With PW91, we obtain for rhombohedral CsMgCl$_3$ (R$\bar{3}$m, No. 166) a computed smallest direct gap of 5.289 eV. When CsMgCl3 (P63/mmc) is measured, the band gap is 8.5 eV. With PET-OMat-S (machine-learned potential), we obtain for trigonal Bi$_2$SbTe$_3$ (P$\bar{3}$m1, No. 164) a shear modulus (Hill average) of 20.56 GPa, a Young's modulus (Hill average) of 53.64 GPa, an elastic constant C11 of 87.93 GPa, an elastic constant C12 of 48.41 GPa, an elastic constant C13 of 31.44 GPa and an elastic constant C33 of 46.52 GPa. Calculations on orthorhombic BC$_2$N (P222$_1$, No. 17) with MACE-MPA-0 (machine-learned potential) yield a formation energy of -0.2 eV per atom. Calculations on a nanosheet of CuNiO$_4$ (+3% equibiaxial in-plane strain) with r2SCAN yield a largest spin moment on one atom of 0.360 μB, an energy relative to the unstrained cell of 19.75 meV/atom and a mean in-plane stress, positive in tension of 4.339 N/m. Calculations on monoclinic CoRh (P2$_1$/m, No. 11) (in the CoFe lattice) with RPBE yield a net magnetic moment of 1.2 μB per atom. With PBEsol, we obtain for trigonal In$_3$GaN$_4$ (P3m1, No. 156) a density of 6.747 g/cm³, a mean distance to the nearest neighbour of 2.072 Å, a lattice constant a of 3.448 Å, a lattice constant c of 11.24 Å and a mean distance from the Ga site to its 4 nearest neighbours of 2.032 Å. With LDA, we obtain for tetragonal Ti$_4$CN (I$\bar{4}$m2, No. 119) a density of states within about 0.2 eV of the Fermi level of 0.518 states/eV per atom. Calculations on cuprite (Cu$_2$O) with HSE06+D3(BJ) yield a computed smallest direct gap of 1.947 eV. When it is measured, the band gap is 2.02 eV. With PBEsol, we obtain for Ge3Si3N8 (Pm) (+1.6% biaxial strain in the (010) plane, other dimensions held) a mean distance to the nearest neighbour of 1.788 Å, a shortest distance from Ge to its first shell of neighbours of 1.813 Å and a longest distance from Ge to its first shell of neighbours of 1.877 Å. With WC, we obtain for trigonal NbW$_3$CN$_3$ (P3m1, No. 156) (remark: doubtful: it includes the strain energy of another functional's geometry) a formation energy of -0.5 eV per atom. With PBE, we obtain for trigonal YInAlN$_3$ (P3m1, No. 156) a volume of 12 Å³ per atom. Calculations on trigonal Ba$_2$ZrVS$_6$ (P$\bar{3}$m1, No. 164) ((11$\bar{2}$0) in-plane biaxial strain of -0.75%) with PBE yield a density of states within about 0.2 eV of the Fermi level of 0.342 states/eV per atom, a spin polarisation near the Fermi level of 54.20 %, a largest spin moment on one atom of 0.453 μB, an energy relative to the unstrained cell of 0.775 meV/atom and a mean in-plane stress, positive in tension of -0.653 GPa. Calculations on Y2CdSe4 (P3m1) (at 1.5 GPa) with B3LYP yield a computed smallest direct gap of 1.658 eV. With PBEsol, we obtain for KLaTi2O6 (Pmm2) (+3.6% shear strain between [001] and [010]) a mean electron effective mass of 0.60 electron masses. With PBE0+D3(BJ), we obtain for orthorhombic MgHfTiO$_5$ (Amm2, No. 38) a computed smallest direct gap of 5.657 eV. Calculations on orthorhombic TiMnGa$_2$ (Cmmm, No. 65) with SevenNet-l3i5 (machine-learned potential) yield a bulk modulus of 99 GPa. With WC, we obtain for monoclinic Cu$_2$Ag$_5$In$_3$ (Pm, No. 6) (pressure: 3 GPa) a density of states within about 0.2 eV of the Fermi level of 0.301 states/eV per atom. With SevenNet-0 (machine-learned potential), we obtain for orthorhombic Ge$_2$BiGa$_3$S$_8$ (C222, No. 21) a volume of 21 Å³ per atom. With PBEsol, we obtain for a sheet of GeBiInSe4 (remark: doubtful) an ionization potential of 5.8 eV. Calculations on CsY2CAs (P4mm) with HSE06@PBE yield a computed smallest direct gap of 1.272 eV. Calculations on InGa2N3 (P63mc) with PBE yield an elastic Debye temperature of 498.5 K. Calculations on monoclinic Co$_2$CuAl$_5$ (Pm, No. 6) with PBEsol yield a density of states within about 0.2 eV of the Fermi level of 0.385 states/eV per atom. Calculations on 3R-GaSe (biaxially strained by +3% in the (0001) plane, cell otherwise fixed) with PBE+D3(BJ) yield an energy relative to the unstrained cell of 14.16 meV/atom and a mean in-plane stress, positive in tension of 3.051 GPa. With PBEsol, we obtain for monoclinic Ge$_5$Si$_6$ (C2/c, No. 15) (pressure: 6 GPa) a lattice constant a of 8.762 Å, a lattice constant b of 7.334 Å, a lattice constant c of 11.33 Å, a density of 4.865 g/cm³ and a mean distance to the nearest neighbour of 2.445 Å. With EAM (force field), we obtain for awaruite (Ni$_3$Fe) ((001) in-plane biaxial strain of +1%) an energy relative to the unstrained cell of 0.991 meV/atom and a mean in-plane stress, positive in tension of 1.380 GPa. With MACE-MPA-0 (machine-learned potential), we obtain for orthorhombic La$_2$Ru$_6$InSi$_3$ (Pmm2, No. 25) (ε_[001] = -1.5%, uniaxial) (remark: doubtful: it relaxed to a cell whose proportions differ from the given one's by over 8%) an energy relative to the unstrained cell of 0.427 meV/atom and a uniaxial stress, positive in tension of -0.423 GPa. With PBE+D3, we obtain for rhombohedral CdSnPAs (R3m, No. 160) (-2.4% [0001] uniaxial strain, lateral dimensions fixed) a density of states within about 0.2 eV of the Fermi level of 0.223 states/eV per atom, a mean Fermi velocity of 3.569 10⁵ m/s, an energy relative to the unstrained cell of 4.594 meV/atom and a uniaxial stress, positive in tension of -2.297 GPa. Calculations on trigonal GeSiC$_2$ (P3m1, No. 156) ((0001) in-plane biaxial strain of +1%) with PBEsol yield a computed band gap of 1.6 eV. With PBEsol, we obtain for tetragonal Pb$_3$Ru$_2$O$_7$ (I4/mmm, No. 139) a formation energy of -1.0 eV per atom. With PBEsol+U, we obtain for Cu2ZnSiSe4 (I-42m) a hole mass (harmonic mean over directions) of 0.253 m_e. Calculations on tetragonal Ba$_2$ScTaO$_6$ (P4/mmm, No. 123) (ε_[100] = +1.5%, uniaxial) with PBEsol yield an energy relative to the unstrained cell of 2.596 meV/atom and a uniaxial stress, positive in tension of 4.137 GPa. With PBE, we obtain for WO3 (Pm-3m) (+2% biaxial strain in the (001) plane) a lowest optical phonon at the zone centre (negative if imaginary) of -387.0 cm⁻¹.